DFT results

InAlFe4Ti6 (space group #139)
functional: DFT (PBEsol)
energy of formation: -0.37 eV per atom

Al3RhRu3Ti (space group #99), (1 1 0) slab, film 4.2 angstroms in thickness
functional: DFT (PBEsol)
surface energy: 2.56 J/m²

NbMo6 (space group R-3m), (0001) surface, 6.4 Å film
functional: DFT (r2SCAN)
mean distance to the nearest neighbour: 2.635 Å
distance between the film's outermost nuclei: 5.114 Å
shortest distance between two atoms: 2.557 Å

Ni2InSn2, (100) film, about 9 Å thick ({100} on the underlying tetragonal axes), with Sb for the outermost Sn
functional: hybrid DFT (HSE06)
remark: doubtful
density of states within about 0.2 eV of the Fermi level: 0.403 states/eV per atom

monoclinic gallium(II) telluride (space group #12)
functional: r²SCAN+D3(BJ)
hole mass (harmonic mean over directions): 0.375 m_e
lab value: hole mass 0.6 m_e (single crystal, density-of-states mass from a fit to Hall data)

beta-MoGe2 (space group I4/mmm), Au substituting for Ge, 1 in 18
functional: hybrid DFT (HSE06)
substitution energy: 2.36 eV

D019 InTi3 (space group #194), vanadium at the Ti position, substituted fraction x = 1/18
functional: PET-OMat-S (machine-learned potential)
substitution energy: 0.49 eV

Pt3AgCu2Al2 (space group Pmmm), Cd substituting for Cu, 1 in 8
functional: SOGGA
substitution energy: 0.66 eV